At the PBE level, tetragonal ordered Ba₀.₅Ca₀.₅TiO₃ [P4mm] (-2% biaxial strain in the (001) plane) shows an E(ε) − E(0) of 2.654 meV per atom and an average of the two in-plane principal stresses (tension taken as positive) of -1.650 GPa.
At the PBE level, orthorhombic AgMo$_{2}$Pt [Pmm2, #25] (+1% uniaxial strain parallel to [001]) shows a DOS within ~0.2 eV of E$_{F}$ of 0.627 states/eV per atom, an average v$_{F}$ of 3.676 10⁵ m/s, an E(ε) − E(0) of 1.301 meV per atom and a uniaxial stress (tension positive) of 2.654 GPa.
At the HSEsol level, monoclinic BeLiN [P2$_{1}$/c, #14] shows a theoretical smallest direct gap of 4.077 eV.
At the PW91 level, cubic InPb [Pm-3m, #221] shows a volume of 29.9 Å³ per atom.
When BaMn2Sb2 (I4/mmm) is measured, the ordered moment is 3.83 μB (tetragonal ThCr2Si2-type, single crystal, for Mn, 6 K, single-crystal neutron diffraction). At the PBEsol level, tetragonal BaMn$_{2}$Sb$_{2}$ [I4/mmm, #139] (remark: not the ground state) shows a DOS within ~0.2 eV of E$_{F}$ of 0.878 states/eV per atom, an electron spin polarization in an energy window around E$_{F}$ of -41.48 % and a maximum local spin moment of 3.381 μB.
At the r2SCAN level, TiMoN2 [Cc] (-0.75% biaxial strain in the (100) plane) shows a longest N bond length in the first coordination shell of 2.213 Å and a strain along the (100) plane normal of 0.820 %.
At the HSE06@PBE level, monoclinic AlB$_{3}$N$_{4}$ [C2/m, #12] shows a theoretical energy gap of 4.21 eV.
According to PBE, tetragonal PbTe$_{2}$Zn [P-4m2, #115] (remark: doubtful) has a static k value of 14.3.
According to PET-MAD-S 1.6 (machine-learned potential), Ta4VCN4 [Cm] (+3% uniaxial strain along [001]) has a volume of 10.7 Å³ per atom.
At the PBE+D3(BJ) level, hexagonal AlB$_{2}$N$_{3}$ [P-6m2, #187] shows a unit-cell edge length a of 2.699 Å, a c-axis lattice parameter of 20.32 Å, a theoretical density of 2.347 g/cc and an average nearest-neighbor distance of 1.592 Å.
At the PET-OMat-S (machine-learned potential) level, cubic Au$_{3}$Mg [Pm-3m, #221] shows a polycrystalline longitudinal elastic wave velocity v$_{l}$ of 3.089 km/s, a transverse sound velocity v$_{t}$ of the polycrystalline aggregate of 1.168 km/s and a Debye temperature from elastic constants of 151.1 K.
According to PBEsol, tetragonal Al$_{2}$NiRu [P4/mmm, #123] has a volume of 12.5 Å³ per atom.